Computed values

HSE06 predicts that HgSiF₆ (R3̄) has a V/N of 13.4 Å³ per atom.
When BaSi2 (P-3m1) is measured, the volume is 25.20 Å³/atom (diffraction). PET-OMAD-S (machine-learned potential) gives trigonal BaSi₂ (P3̄m1) a V/N of 24.6 Å³ per atom.
PBEsol+D3 predicts that COS (R3m) has a V/N of 17.7 Å³ per atom.
PET-OMAD-S (machine-learned potential) predicts that MgAlInSe₄ (Imma) has a V/N of 23.8 Å³ per atom.
r2SCAN predicts that Rb₂LaBiTe₃S (Pm) has a V/N of 38.1 Å³ per atom.
PET-MAD-S 1.6 (machine-learned potential) gives Zr₆Ta₃Ir₂Rh (Cmmm) a V/N of 19.0 Å³ per atom.
HSE06 gives TlZnRhI₆ (P312) a V/N of 38.5 Å³ per atom.
LDA gives BaSbAs (Amm2) (pressure: 4.5 GPa) a V/N of 27.6 Å³ per atom.
Measurements on ZnO (P63mc) find a volume of 11.90 Å³/atom (293 K, diffraction). PET-MAD-S 1.6 (machine-learned potential) gives B1 ZnO a V/N of 9.7 Å³ per atom.
SevenNet-l3i5 (machine-learned potential) gives NbRhCo₂ (P4/mmm) a V/N of 13.2 Å³ per atom.
optPBE-vdW gives Na2YScS4 (P2/m) a V/N of 21.6 Å³ per atom.
PET-MAD-S 1.6 (machine-learned potential) gives TiMoGeC₃ (P3m1) a V/N of 12.7 Å³ per atom.
In experiments on Cu2HgSnSe4 (I-42m), the volume is 24.25 Å³/atom (diffraction). SevenNet-l3i5+D3(BJ) (machine-learned potential) gives stannite Cu2HgSnSe4 (I-42m) a V/N of 24.5 Å³ per atom.
r2SCAN predicts that LaSn (P2₁/m) has a V/N of 32.3 Å³ per atom.
r2SCAN gives BeZnCd₂SeTe₃ (Amm2) a V/N of 28.6 Å³ per atom.
PBEsol gives BaCuSn₃ (I4mm) ((100)-plane biaxial strain: -1%) a V/N of 25.8 Å³ per atom.
r2SCAN+rVV10 predicts that SrLaAuSTe₂ (Cmcm) ((001)-plane biaxial strain: -0.8%) has a V/N of 28.5 Å³ per atom.
PBEsol gives Cd₄HgZnSe₆ (P3m1) a V/N of 27.3 Å³ per atom.
In experiments on YCuW2O8 (P1), the volume is 12.59 Å³/atom (diffraction). HSE06 predicts that YCuW₂O₈ (P1̄) has a V/N of 13.0 Å³ per atom.
SOGGA11-X gives CdGaAsS (R3m) a V/N of 24.2 Å³ per atom.
PBEsol predicts that La₃In₂ (Immm) ((010)-plane biaxial strain: -2.4%) has a V/N of 29.6 Å³ per atom.
r2SCAN+D3(BJ) predicts that Hf₂Sn₃S₁₀ (P3̄m1) has a V/N of 22.7 Å³ per atom.
HISS predicts that MgScHf (P4/nmm) has a V/N of 23.4 Å³ per atom.
HSE12s predicts that PbZn₄SSe₄ (R3m) has a V/N of 25.0 Å³ per atom.
HISS gives Zr₃Sc₃Ru₂Au₄ (I4/mmm) a V/N of 18.7 Å³ per atom.
r2SCAN+D3(BJ) predicts that Ag₂HgSnS₄ (I4̄2m) has a V/N of 24.3 Å³ per atom.
HSE06 predicts that SnGe₆Pb (R3m) has a V/N of 26.5 Å³ per atom.
r2SCAN gives Sr₂Mg₂HfScPt₄ (C222) a V/N of 22.4 Å³ per atom.
r2SCAN gives Pb₄SSe₂Te (Cmmm) a V/N of 30.0 Å³ per atom.
HSE06 gives Cs₃AgTe (P6₃/m) a V/N of 50.5 Å³ per atom.
r2SCAN gives CuAl₃P₂Se₂ (P4̄m2) a V/N of 21.0 Å³ per atom.
PBEsol predicts that ScAgS₂ (P4̄2₁m) has a V/N of 18.5 Å³ per atom.